First-principles data

At the PBEsol level, SrMnBi₂ (space group I-4m2) (+2.25% uniaxial strain along [110], other dimensions held) shows a net moment of 0.00 μB per atom.

At the PBEsol level, Sr₂CuCrO₄ (space group P4/mmm) (remark: not the ground state) shows a net moment of 0.46 μB per atom.

According to PBEsol, TaNb₂Co₃ (space group P4/mmm) (spins alternating (110) planes) has a net moment of 0.00 μB per atom.

As measured, LaFeO3 (orthorhombic perovskite, Pnma) has a saturation moment per atom of 0.0088 μB (single crystal, in a saturating field, weak ferromagnetic moment of canted antiferromagnet). According to HSE06, lanthanum ferrite (LaFeO₃) (space group P3m1) has a net moment of 1.00 μB per atom.

At the PW91 level, MnVP₂ (space group P-3m1) shows a net moment of 0.38 μB per atom.

At the r²SCAN level, FeCoB (space group Ima2) shows a net moment of 1.21 μB per atom.

According to PBE, RuCoAl (space group I4mm) has a net moment of 0.71 μB per atom.

In experiments on MnCo2Si (Fm-3m), the saturation moment per atom is 1.23 μB (L2_1 Heusler). According to PBEsol, Heusler MnCo₂Si has a net moment of 1.25 μB per atom.

According to PBE+U, Cu₂GaVSe₄ (space group I-4) (on the lattice of Cu2GaAlSe4) has a net moment of 0.25 μB per atom.

At the LDA level, FeNiB (space group Fmmm) (-3% biaxial strain in the (010) plane, other dimensions held) shows a net moment of 0.60 μB per atom.

At the PBE level, RuPdGe (space group P4/nmm) (+3% biaxial strain in the (001) plane, other dimensions held) shows a net moment of 0.18 μB per atom.

According to SCAN, an atomically thin sheet of Mn₂AsPS₆ has a net moment of 0.80 μB per atom.

At the r²SCAN+rVV10 level, Fe₆GaBi (space group P-6m2) shows a net moment of 1.99 μB per atom.

According to PBE, Fe2CoNi (space group Cmcm) (on the lattice of Fe2CoPd) has a net moment of 2.03 μB per atom.

According to PBE, an atomically thin sheet of CdFeBr₄ has a net moment of 0.67 μB per atom.

At the PBE+U level, Eu₂Mn₂Zn₃Sb (space group Cmcm) shows a net moment of 0.89 μB per atom.

According to PBEsol, Pb₂FeNbO₆ (space group P4/mmm) has a net moment of 0.33 μB per atom.

According to MS2, copper iron selenide (CuFeSe₂) (space group P3m1) has a net moment of 0.99 μB per atom.

At the PBE level, CrNbS₂O₁₀ (space group P4) shows a net moment of 0.19 μB per atom.

According to PBE+U, Ca₄VO₆ (space group R-3c) has a net moment of 0.00 μB per atom.

At the LDA level, VMoS₂Se₂ (space group P-6m2) shows a net moment of 0.00 μB per atom.

According to r²SCAN, Hf₄CrCN₄ (space group R3m) (on the lattice of Hf4TiCN4) has a net moment of 0.25 μB per atom.

According to PBE, L12 Fe₃Ni (space group Pm-3m) (-2.4% biaxial strain in the (111) plane) has a net moment of 1.35 μB per atom.

According to PBEsol, VWN₂ (space group P4/mmm) has a net moment of 0.22 μB per atom.

As measured, MnB2 (P6/mmm) has a saturation moment per atom of 0.0833 μB (AlB2 type, bulk magnetic measurements). At the WC level, manganese diboride (MnB₂) (space group P6/mmm) (remark: not the ground state) shows a net moment of 0.61 μB per atom.

According to PBE, Co₂HfGe₂ (space group Pbcm) has a net moment of 0.00 μB per atom.

According to PBEsol, CsCl-type TiCo has a net moment of 0.37 μB per atom.

According to PBE+U, Zn₂VSeO₇ (space group P2₁) has a net moment of 0.09 μB per atom.

Measurements on Ni0.75Pd0.25 (alloy, Fm-3m) find a saturation moment per atom of 0.59 μB. According to PBE, PdNi3 (space group R-3m) (spins alternating (11-20) planes) has a net moment of 0.00 μB per atom.

At the r²SCAN level, Co₃Ag₃Sn₂ (space group R3m) shows a net moment of 0.59 μB per atom.

At the HSEsol level, an atomically thin sheet of titanium trifluoride (TiF₃) shows a net moment of 0.25 μB per atom.

At the PBE level, Fe₄Pt₃Pd (space group Cmmm) (+0.5% biaxial strain in the (010) plane) shows a net moment of 1.65 μB per atom.